DFT results

| compound | symmetry | system | functional | result | expt. |
|---|---|---|---|---|---|
| CuIn₅Te₈ | No. 111 | Hᵢ center | the study of a defect (r²SCAN+rVV10, against HSE06's band edges) | E_f(defect) at EF = (EV + EC)/2 for the most favorable chemical potentials 1.31 eV | - |
| CsRbC2O4 | Pnma | - | r²SCAN+rVV10 | density ρ 3.78 g cm⁻³; energy above the convex hull of competing phases 34 meV atom⁻¹; E_coh per atom 5.26 eV/atom | - |
| K4Li3Tl2Ga3F18 | P-3m1 | (01-12) surface | r²SCAN | surface energy γ 0.43 J/m2 | - |
| CaNi₈Zn₄(100) surface | No. 139 | without spin polarization | r²SCAN | workfunction 4.13 eV | - |
| YMgCu₄ | No. 216 | - | r²SCAN | bulk modulus K 103 GPa | - |
| Ta₃Os | No. 223 | - | r²SCAN | atomic volume 17.0 Å³ per atom | - |
| TaCoAl | No. 74 | - | r²SCAN | theoretical electronic band gap 0.00 eV | - |
| Mg2SnI6 | P-31m | - | r²SCAN+rVV10 | atomic volume 36.8 Å³ per atom | - |
| Ac₃Sc₂AsS₆ | No. 36 | - | r²SCAN+rVV10 | formation energy -2.25 eV/atom | - |
| MnRu2Ga3 | C2 | - | r²SCAN | bulk modulus K 172 GPa | - |
| K2Ba5F12 | P1 | - | r²SCAN+rVV10 | theoretical electronic band gap 6.35 eV | - |
| Cs₂NiAl₄Si₂ | No. 164 | - | r²SCAN+rVV10 | atomic volume 27.6 Å³ per atom | - |
| PbLu15W7TcO48 | P1 | - | r²SCANh | formation energy -3.12 eV/atom | - |
| Y₈Bi₇Te₉ | No. 115 | - | r²SCAN+rVV10 | density ρ 7.81 g cm⁻³; energy above the convex hull of competing phases 21 meV atom⁻¹; E_coh per atom 4.36 eV/atom; Fermi-level density of states 0.16 per eV per atom | - |
| GeSi | P3112 | - | r²SCAN | atomic volume 23.1 Å³ per atom | - |
| low-temperature monoclinic BaBiO₃ | No. 14 | - | r²SCAN | magnetization M 0.00 μB per atom | - |
| UCo₂Ni₃ | No. 160 | - | r²SCAN | atomic volume 12.9 Å³ per atom | - |
| Hf₂Zr₄Ru₅Pt₂ | No. 83 | - | r²SCAN | theoretical electronic band gap 0.00 eV | - |
| Mg6Ti9N16 | P2/m | - | r²SCAN | atomic volume 10.1 Å³ per atom | - |
| BaAu2O2 | I41/amd | - | r²SCAN | magnetization M 0.00 μB per atom | - |
| beta-FeB | Pnma | - | r²SCAN | bulk modulus K 238 GPa | bulk modulus = 248 GPa (powder, X-ray diffraction in a diamond anvil cell to 24 GPa) |
| MnFeSi₂ | No. 4 | - | r²SCAN | bulk modulus K 193 GPa | - |
| NbRh₅P | No. 123 | - | r²SCAN | bulk modulus K 259 GPa | - |
| BeS | Pc | - | r²SCAN | magnetization M 0.00 μB per atom | - |